With DFT (PBEsol), we obtain for rutile germanium(IV) oxide (under 8 GPa pressure) an elastic stiffness coefficient c$_{13}$ of 195.8 GPa, an elastic stiffness coefficient c$_{33}$ of 580.0 GPa, an elastic stiffness coefficient c$_{44}$ of 154.8 GPa and a Poisson's ratio ν$_{H}$ in the Hill approximation of 0.282. Measurements on GeO2 (P42/mnm) at ambient pressure find a C13 of 187.4 GPa (single crystal, ultrasonics), a C33 of 599.4 GPa (single crystal, ultrasonics) and a C44 of 161.5 GPa (single crystal, ultrasonics). Measurements on GeO2 (tetragonal, P42/mnm) at ambient pressure find a Poisson's ratio of 0.26 (isotropic average).

With DFT (PBEsol), we obtain for zinc silicon nitride (space group P3m1, No. 156) (+1% isotropic strain within the (0001) plane) an elastic stiffness coefficient c$_{13}$ of 87.14 GPa, an elastic stiffness coefficient c$_{33}$ of 386.3 GPa, an elastic stiffness coefficient c$_{44}$ of 73.90 GPa, an E(ε) − E(0) of 2.200 meV/atom, an avg. in-plane stress (+ = tension) of 3.908 GPa and a Poisson's ratio ν$_{H}$ in the Hill approximation of 0.275.